Q: What does LAK give for N(O) in rutile WO2 (with 25% nitrogen)?
A: The electronic density of states near the Fermi level (within about 0.4 eV) is 0.424 states/eV per atom.

Task: estimate the B3LYP result for monoclinic Cu1 P2 (P21/c).
Answer: calculated maximum gap around the Fermi energy 1.950 eV and calculated E_LUMO − E_HOMO 1.950 eV
In experiments on Cu1 P2 (P21/c), the band gap is 1.55 eV (optical absorption edge at room temperature).